Simulation summary

## Cu2Bi2O2SSe (P4mm, no. 99), uniaxial [001] strain of +1.2%
DSH results
calculated smallest direct gap: 1.662 eV
observed: unstrained BiCuOS0.5Se0.5 (alloy, P4/nmm): band gap = 0.89 eV (infrared diffuse reflectance)

## Hf4PdCu (P4/mmm, no. 123)
HSE results
density of states within about 0.2 eV of the Fermi level: 0.466 states/eV per atom

## TiCu2 (P6/mmm, no. 191)
r²SCAN results
lattice constant a: 4.218 Å
lattice constant c: 2.528 Å
density: 7.458 g/cm³
mean distance to the nearest neighbour: 2.466 Å

## Hf3Al2B4 (R32, no. 155), +1.6% [1-100] uniaxial strain, lateral dimensions fixed
r²SCAN+SOC results
calculated band gap: 0.00 eV

## PdPt5Ge3 (Amm2, no. 38)
r²SCAN+rVV10 results
remark: doubtful: it includes the strain energy of another functional's geometry
energy of mixing from Pt2Ge and Pd2Ge in the P-62m structure: -21.54 meV/atom

## Ca2Zn3SSe4 (R3m, no. 160)
SevenNet-0 (machine-learned potential) results
remark: without LO-TO splitting
top optical phonon: 276 cm⁻¹

## AgAlGeSe2S2 (C2, no. 5)
TM results
energy of formation: -0.51 eV per atom

## Al3BN4 (P-43m), +0.5% biaxial strain in the (110) plane
DFT-LDA results
volume: 9.1 Å³ per atom

## B1 CaTe, -1.2% (001) biaxial strain
PBEsol0 results
calculated band gap: 2.79 eV
observed: unstrained CaTe (Fm-3m): optical gap = 4.1 eV

## A15 Zr3Au (Pm-3n)
HSE results
remark: doubtful: it includes the strain energy of another functional's geometry
energy of formation: -0.35 eV per atom

## Zr2TaSe4Te2 (C2/m, no. 12)
HISS results
remark: doubtful
density of states within about 0.2 eV of the Fermi level: 0.233 states/eV per atom

## Cs5RbAu2Br4 (C2, no. 5)
HISS+SOC results
calculated band gap: 3.71 eV

## Cd4PbS5 (R3m, no. 160)
r²SCAN results
density: 5.004 g/cm³
mean distance to the nearest neighbour: 2.571 Å
lattice constant a: 4.183 Å
lattice constant c: 53.69 Å
mean distance from the Pb site to its 4 nearest neighbours: 2.840 Å

## SrCaF2 (R-3m, no. 166)
DFT-LDA results
remark: doubtful
mean Fermi velocity: 2.807 10⁵ m/s

## Na3TeO3F3 (R3, no. 146), pressurized to 3 GPa
WC results
calculated band gap: 2.90 eV

## MoNb (Fd-3m, no. 227)
r²SCAN results
shear modulus (Hill average): 70.80 GPa
Young's modulus (Hill average): 192.4 GPa
elastic constant C11: 388.3 GPa
elastic constant C12: 147.1 GPa
elastic constant C44: 48.81 GPa
Poisson's ratio (Hill average): 0.359

## AgAl3As2Te2 (P-4m2, no. 115), -1.6% (100) biaxial strain
PET-OMAD-S (machine-learned potential) results
energy relative to the unstrained cell: 4.316 meV/atom
mean in-plane stress, positive in tension: -1.643 GPa

## Ga2Al2Te3S3 (Cm)
HSE06+D3(BJ) results
bulk modulus: 43 GPa

## Ca2MgN2 (C2/m), +1% biaxial strain in the (001) plane
GGA-PBEsol results
remark: without LO-TO splitting
top optical phonon: 557 cm⁻¹

## Cs3KH4 (Pm-3m, no. 221)
PET-OMAD-S (machine-learned potential) results
volume: 28.8 Å³ per atom

## Pb2P2Te5 (P-3m1, no. 164)
DFT-LDA results
shear modulus (Hill average): 33.58 GPa
Young's modulus (Hill average): 83.03 GPa
elastic constant C11: 103.0 GPa
elastic constant C12: 22.81 GPa
elastic constant C13: 38.70 GPa
elastic constant C33: 68.92 GPa

## CoAuAg2 (R3m, no. 160), in the PtAuAg2 lattice
GGA-PBEsol results
net moment: 0.44 μB per atom

## AlBP2 (Pmn2_1, no. 31)
HSE results
calculated band gap: 1.27 eV

## VCu2Al (Fm-3m, no. 225)
PET-OMat-S (machine-learned potential) results
energy of formation: -0.06 eV per atom

## SbRh3 (Pm-3m), -2.4% biaxial strain in the (001) plane
GGA-PBEsol results
calculated band gap: 0.00 eV

## Na2BrCl (Cmmm)
AM05 results
volume: 35.1 Å³ per atom

## NiO (R-3m, no. 166)
rigid-ion Morse (force field) results
volume: 9.2 Å³ per atom
observed: NiO (Fm-3m): volume = 9.12 Å³/atom (diffraction)

## RbK2YI6 (R-3)
TPSSh results
energy of mixing from Rb3YI6 and K3YI6 in the R-3 structure: 1.268 meV/atom

## Mg3ZnO4 (I4/mmm, no. 139)
HSE results
calculated smallest direct gap: 5.468 eV

## Mg2Ge2P3N (C2, no. 5)
PET-OMAD-S (machine-learned potential) results
energy of formation: -0.33 eV per atom

## Sc3C2 (R-3m, no. 166)
GGA-PBEsol results
energy of formation: -0.49 eV per atom

## zinc blende MgTe
GW (G0W0@HSE06) results
calculated band gap: 4.10 eV
observed: band gap = 3.67 eV (2 K)